Simulation summary

HSEsol+SOC gives InPt3 [I4/mmm] a volume of 15.7 Å³/atom. As measured, InPt3 (Pm-3m) has a volume of 15.86 Å³/atom (diffraction). PBEsol gives GaGeNb10 [C2/m] a volume of 17.0 Å³/atom. PBEsol predicts that In4GaAlN6 [P3m1] has a volume of 13.9 Å³/atom. r2SCAN gives AlAu4Ti [Cmmm] a volume of 16.6 Å³/atom. LDA predicts that Cu3Pt [Pmmm] has a volume of 11.9 Å³/atom. PBEsol gives As3Ga5PSb [R3m] (+0.75% uniaxial strain along [11-20]) a volume of 23.3 Å³/atom. optPBE-vdW predicts that AgCu [R-3m] has a volume of 15.3 Å³/atom. r2SCAN+D3(BJ) gives NbW3S2Se6 [P3m1] a volume of 20.2 Å³/atom. HSE06 gives PdRuTi4 [P4/mmm] (-2% biaxial strain in the (001) plane) a volume of 15.1 Å³/atom. LDA predicts that AuPSe4 [P-1] has a volume of 26.3 Å³/atom. PBEsol gives Br2ClK3 [P-3m1] (at 0.5 GPa) a volume of 32.6 Å³/atom. HSE12 predicts that Nb2TaV2 [Cmcm] (remark: doubtful: it relaxed to a cell whose proportions differ from the given one's by over 8%) has a volume of 16.1 Å³/atom.